DFT results

Be4B (space group P4/nmm) / MS2 / volume: 8 Å³/atom; vs measured: volume 8.00 Å³/atom (diffraction)
zircon-type LuVO4 / DFT (PBEsol) / volume: 13 Å³/atom; vs measured: volume 12.80 Å³/atom (298 K, diffraction)
trirutile ZnSb2O6 / DFT (r2SCAN) / volume: 11 Å³/atom; vs measured: volume 11.19 Å³/atom (diffraction)
orthorhombic As2O5 / rVV10 / volume: 13 Å³/atom; vs measured: volume 12.07 Å³/atom (diffraction)
orthorhombic Al2W3O12 / LAK / volume: 15 Å³/atom
ZrCl4 (space group P2/c) / hybrid DFT (HSE06) / volume: 35 Å³/atom; vs measured: volume 27.82 Å³/atom (diffraction)
TlGaTe2 (space group I4/mcm, tetragonal) / optB86b-vdW / volume: 31 Å³/atom; vs measured: volume 30.48 Å³/atom (diffraction)
K4Ge(P2S6)2 (space group C2/c, monoclinic) / AM05 / volume: 29 Å³/atom; vs measured: volume 25.91 Å³/atom (293 K, diffraction)
Eu3In2P4 (space group Pnnm, orthorhombic) / RPBE / volume: 26 Å³/atom; vs measured: volume 25.59 Å³/atom (90 K, diffraction)
VCl3 (space group R-3, rhombohedral) / rVV10 / volume: 22 Å³/atom; vs measured: volume 22.62 Å³/atom (diffraction)
BaSn5 (space group P6/mmm) / SCAN / volume: 30 Å³/atom
arcanite (K2SO4) / revTPSS / volume: 16 Å³/atom; vs measured: volume 15.50 Å³/atom (diffraction)
kyawthuite (BiSbO4) (space group C2/c) / hybrid DFT (HSE06) / volume: 13 Å³/atom; vs measured: volume 12.86 Å³/atom (293 K, diffraction)
jalpaite Ag3CuS2 / B3LYP / volume: 22 Å³/atom; vs measured: volume 18.41 Å³/atom (diffraction)
Bi2Ge3O9 (space group P63/m, hexagonal) / vdW-DF3-opt2 / volume: 15 Å³/atom; vs measured: volume 14.86 Å³/atom (diffraction)
RbCoF3 (space group Pm-3m) / vdW-DF3-opt2 / volume: 14 Å³/atom